Simulation summary

NiGeTe (space group P2₁3) was studied in r2SCAN meta-GGA, where its elastic shear modulus equals 51 GPa and its E-modulus equals 131 GPa.
Within Boltzmann equation in the hybrid HSE06, BN (space group P63mc) (temperature: 300, grain: 20) is found to have a HSE06-BTE ⟨κl⟩ at 300 K of 85.33 W m-1 K-1, a lattice thermal conductivity along the least conductive direction at 300 K (BTE, HSE06) of 54.36 W m-1 K-1, a κph anisotropy ratio (max/min, 300 K, HSE06-BTE) of 2.71, a mean frequency-normalised phonon linewidth at 300 K from HSE06 Boltzmann transport of 0.31 %, a coherence (tunnelling) conductivity normalised to total κL at 300 K (HSE06 + BTE) of 0.27 % and an average lattice thermal conductivity at 300 K for a grain size of 20 nm (HSE06) of 11.7 W m-1 K-1. Experiment gives BN (F-43m) a thermal conductivity of 760 W/(m K) (300 K).
Li2Mg4Pd4GeSb3 (space group Cmm2) was studied in r²SCAN+rVV10, where its minimum plasma energy over polarizations equals 4.52 eV, its second-largest principal plasma energy ħω_p as a fraction of the largest equals 0.99, its total solar absorptance of a smooth, flat surface equals 44 %, its visible light transmission (VLT) at 10 nm film thickness equals 68 %, its LSPR quality factor −ε′/ε″ (λ = 633 nm) equals 0.00 and its reflectance at 633 nm equals 9 %.
magnesium cobaltite (space group Fd3̄m) (temperature: 300, mass of: Co, mass: 27.0) was studied in Boltzmann equation in r²SCAN, with Co's mass set to 27, where its relative coherence contribution to the lattice thermal conductivity at 300 K (BTE, r2SCAN, one element's mass changed) equals 2.19 %, its four-phonon contribution to the total scattering rate of heat-carrying phonons at 300 K with one element's mass modified (BTE, r2SCAN) equals 2.1 %, its mean free path above which phonons carry half of the heat at 300 K (Boltzmann transport equation, r²SCAN, altered mass for one element) equals 137.0 nm, its BTE-calculated LTC along the a axis at 300 K using r2SCAN with one element assigned a different mass equals 60.66 W m-1 K-1, its b-axis lattice thermal conductivity at 300 K (BTE, r2SCAN) with the atomic mass of one element changed equals 60.66 W m-1 K-1 and its c-axis lattice thermal conductivity at 300 K from the Boltzmann transport equation in r2SCAN with the atomic mass of one element altered equals 60.66 W m-1 K-1.
Within r2SCAN meta-GGA, magnesium silicon nitride (space group Pna2₁) is found to have a mean atomic volume of 11 A^3/atom.
Within r²SCAN+rVV10, OsOBr₂ (space group Immm) is found to have an elastic shear modulus of 37 GPa and an E-modulus of 90 GPa.
NiPtO3 (space group P21/c) was studied in r²SCAN+U, where its computed energy band gap equals 1.9 eV.
Within r²SCAN+rVV10, AgCdSbSe₄ (space group I4̄) is found to have a mass density of 5.73 g cm⁻³, a formation energy ΔEcp relative to the most competing phases of 56 meV per atom and a crystal binding energy relative to isolated atoms of 2.88 eV/atom.
Within HSE06 hybrid DFT, Cu₂In₂TeS₃ (space group C2) is found to have a κph(300 K) along a from HSE06 Boltzmann transport calculations of 6.51 W m-1 K-1, a κL along b at 300 K (BTE, HSE06) of 5.68 W m-1 K-1, a HSE06 lattice thermal conductivity κ_lat in the c direction at 300 K from the phonon Boltzmann equation of 6.17 W m-1 K-1, a MFP below which phonons contribute 50% of κ_lat at 300 K (HSE06, BTE) of 151.6 nm, a Tr(κL)/3 of the isotope-pure crystal at 300 K from the phonon Boltzmann equation with HSE06 of 6.15 W m-1 K-1 and a four-phonon scattering rate normalized to the total rate for heat-carrying phonons at 300 K (BTE at the HSE06 level) of 17.0 %.
lithium disilicate (space group Ccc2) was studied in HSE06 hybrid DFT, where its computed min. direct gap equals 7.24 eV.
SrSn₂P₂ (space group R3̄m) was studied in r²SCAN+rVV10, where its bulk modulus B0 equals 51 GPa.
Lu2GeO5 (space group Pnnm) was studied in r²SCANh, where its electronic part of the relative permittivity (εel) equals 2.98, its lowest zone-centre optical mode frequency equals 70 1/cm and its ω_max(Γ) with LO–TO splitting equals 874 1/cm.
CrF2 (space group Pbca) was studied in r²SCAN+U, where its maximum atomic magnetic moment μ_max equals 3.12 Bohr magnetons, its saturation magnetization equals 1.26 T and its min(E_non-FM) − EFM equals 6 meV per magnetic atom. Measurements on CrF2 (P21/c) find an ordered moment of 3.96 μB (for Cr, 4.2 K).
wurtzite beryllium telluride (temperature: 900, bands: hse06, carriers: electrons, doping: 19) was studied in r²SCAN's bands fitted to HSE06's (with spin-orbit coupling), where its input bandgap (HSE06+SOC) equals 2.60 eV.
Within r2SCAN meta-GGA, the (10-10) surface of Hg5CdS6 (space group P31m) is found to have a VBM depth below vacuum of 5.4 eV.
The (112) surface plane of ZrNi₂Al₄Si (space group I4/mmm) (without spin polarization) was studied in r²SCAN+rVV10, where its work function φ equals 4.3 eV.